## orthorhombic LaRhSb (Pnma)
r2SCAN results
cell volume per atom: 24 Å³ per atom

## zinc-blende CdSe (F-43m)
r2SCAN results
cell volume per atom: 29 Å³ per atom
measured: CdSe (P63mc): volume = 28.05 Å³/atom (diffraction)

## rhombohedral Ca4PtO6 (R-3c)
r2SCAN results
cell volume per atom: 13 Å³ per atom
measured: volume = 12.87 Å³/atom (296 K, diffraction)

## hexagonal CoRu7 (P-6m2), no spin
r2SCAN results
cell volume per atom: 13 Å³ per atom

## tetragonal MgHgSn2As4 (I-4)
r2SCAN+rVV10 results
cell volume per atom: 28 Å³ per atom

## monoclinic MnPdSb6 (C2/m)
r2SCAN results
cell volume per atom: 27 Å³ per atom

## orthorhombic Ca2LaO2(AsO4) (Cmc21), no spin
r2SCAN results
cell volume per atom: 15 Å³ per atom

## trigonal BaSr2O3 (P-3m1)
r2SCAN results
cell volume per atom: 19 Å³ per atom

## cubic iron mononitride (F-43m)
r2SCAN+rVV10 results
cell volume per atom: 11 Å³ per atom
measured: volume = 9.99 Å³/atom (diffraction)

## 2H-YCuO2 (P63/mmc)
r2SCAN+U+rVV10 results
cell volume per atom: 15 Å³ per atom

## tetragonal MgGa2Te4 (I-4)
r2SCAN+rVV10 results
cell volume per atom: 32 Å³ per atom

## L21 Pd2MnAl
r2SCAN results
cell volume per atom: 15 Å³ per atom

## tetragonal YIr2P (I41/amd)
r2SCAN results
cell volume per atom: 17 Å³ per atom

## tetragonal LiTiO2 (I41/amd)
r2SCAN results
cell volume per atom: 9 Å³ per atom

## orthorhombic CdPuO4 (Cmmm)
r2SCAN results
cell volume per atom: 14 Å³ per atom

## Nd6SbO12 (R-3)
r2SCAN results
cell volume per atom: 15 Å³ per atom